Ba1 Sn4 Sr1 (P2/m)
functional: BEEF-vdW
volume: 36 Å³ per atom

Ag1 Cu7 (P-6m2)
functional: EAM (force field)
volume: 13 Å³ per atom

Cd3 S4 Zn1 (C2/m)
functional: DFT-r2SCAN
volume: 19 Å³ per atom

InAl5P2As4 (P3m1), at 1 GPa
functional: DFT-r2SCAN
volume: 23 Å³ per atom

MoNi3 (Pmmn), -1.2% biaxial strain in the (010) plane
functional: DFT-r2SCAN
volume: 11 Å³ per atom
experiment: unstrained MoNi3 (Pmmn): volume 11.90 Å³/atom (diffraction)

Nb1 Ti1 (Pmm2)
functional: DFT-HSE06
remark: doubtful: it relaxed to a cell whose proportions differ from the given one's by over 8%
volume: 18 Å³ per atom

C5H3Cl2HgI2P (C2/c)
functional: r2SCAN+D3(BJ)
volume: 21 Å³ per atom

Co1 Ru4 V5 (P4/mmm), biaxially strained by -1.5% in the (001) plane
functional: DFT-r2SCAN
volume: 13 Å³ per atom

C4H6O2 (P2_1/c), 3 GPa
functional: r2SCAN+D4
volume: 7 Å³ per atom
experiment: C4H6O2 (P21/c) at ambient pressure: volume 8.96 Å³/atom (180 K, diffraction)

B2 C1 La1 (R-3m)
functional: DFT-PBEsol
volume: 13 Å³ per atom

Mg3 Pt3 Zn2 (Immm)
functional: DFT-PBEsol
volume: 15 Å³ per atom

Ge1 Mn2 Sn1 (I4mm), biaxially strained by +3% in the (001) plane
functional: r2SCAN+SOC
volume: 15 Å³ per atom

Ag1 Co3 Nb1 Ni1 (R3m), 6 GPa
functional: DFT-HSE06
volume: 13 Å³ per atom

F2 O6 P2 Si1 (P-3), biaxially strained by -1.5% in the (0001) plane
functional: MACE-MPA-0+D3(BJ) (machine-learned potential)
volume: 12 Å³ per atom

Sr2MgIn3 (Cm)
functional: DFT-PBEsol
volume: 29 Å³ per atom

C6HBr2N3O6 (C2)
functional: rVV10
volume: 14 Å³ per atom
experiment: volume 14.61 Å³/atom (296 K, diffraction)

Al1 Cr7 (I4/mmm)
functional: DFT-r2SCAN
remark: doubtful: the cells may be in different spin or electronic states, so their differences needn't come from the stated change
volume: 12 Å³ per atom

Ca1 Cu3 Si2 (P6_3/mmc)
functional: DFT-r2SCAN
volume: 16 Å³ per atom

Cu4Ru2NiAl9 (P4mm)
functional: DFT-PBEsol
volume: 13 Å³ per atom

Co8 Fe4 Ga1 In3 (Pm-3m)
functional: MACE-MPA-0 (machine-learned potential)
volume: 13 Å³ per atom

Nb6 Ta5 W1 (Immm)
functional: DFT-PBEsol
volume: 17 Å³ per atom

Ag3 Cd1 (Pm-3m)
functional: DFT-HSE06
volume: 18 Å³ per atom

ReMo2S3Se3 (P3m1)
functional: r2SCAN+D3(BJ)
volume: 19 Å³ per atom

Ag3 Mo4 (Fmmm)
functional: DFT-PBEsol
volume: 16 Å³ per atom

RhCu2Al4 (Cmmm)
functional: PET-OMat-S (machine-learned potential)
volume: 15 Å³ per atom

Li7 O6 V1 (R3)
functional: DFT-PBEsol
volume: 8 Å³ per atom

montroydite (HgO), uniaxial strain ε = +1.5% along [100]
functional: r2SCAN+D3(BJ)
volume: 16 Å³ per atom
experiment: unstrained HgO (Pnma): volume 16.07 Å³/atom (diffraction)

Co2 Fe2 Mn3 (Fmmm), uniaxial strain ε = +0.8% along [001]
functional: DFT-r2SCAN
volume: 13 Å³ per atom

Cd1 Pt2 Sc1 (Fm-3m)
functional: DFT-r2SCAN
volume: 17 Å³ per atom

Cd2 Hg2 S3 Se3 Zn2 (P1)
functional: DFT-r2SCAN
volume: 25 Å³ per atom

Al2 As1 Ga1 In1 Sb3 (Pm)
functional: PET-OMat-S (machine-learned potential)
volume: 30 Å³ per atom

Al2 Au5 Ca2 (P4/mmm)
functional: PET-OMAD-S (machine-learned potential)
volume: 20 Å³ per atom